Co₃C₂ (#164) by r²SCAN → volume 11.7 Å3/atom
Ag₂RhHfO₅ (#2) by r²SCAN → volume 12.5 Å3/atom
V₁₁As₁₂ (#148) by r²SCAN → volume 16.7 Å3/atom
Sc6Ir2B (P42/mmc) by r²SCAN → volume 18.8 Å3/atom
Cs₃SrPtBi (#31) by r²SCAN+rVV10 → volume 41.9 Å3/atom
Tl₂Sn₂TaO₅ (#65) by r²SCAN → volume 21.0 Å3/atom
ZnScO (#143) by r²SCAN → volume 13.9 Å3/atom
dimanganese trioxide (#62) by r²SCAN → volume 9.4 Å3/atom [experiment: Mn2O3 (Ia-3): volume 10.48 Å³/atom (diffraction)]
Ba2MnAuTe2F3 (C2/m) by r²SCAN+rVV10 → volume 24.7 Å3/atom
Cr₂FeP₃ (#62) by r²SCAN → volume 12.9 Å3/atom
HfSi3 (Pmma) by r²SCAN → volume 18.2 Å3/atom
Ba2MnF7 (Immm) by r²SCAN+U → volume 17.8 Å3/atom
CaMnZnP2 (P21/m) by r²SCAN → volume 19.2 Å3/atom
LuCu₂O₄ (#88) by r²SCAN+U → volume 10.5 Å3/atom
V₃MnFe₂ (#123) by r²SCAN → volume 13.1 Å3/atom
Na2Ti5Se8 (Cm) by r²SCAN → volume 21.0 Å3/atom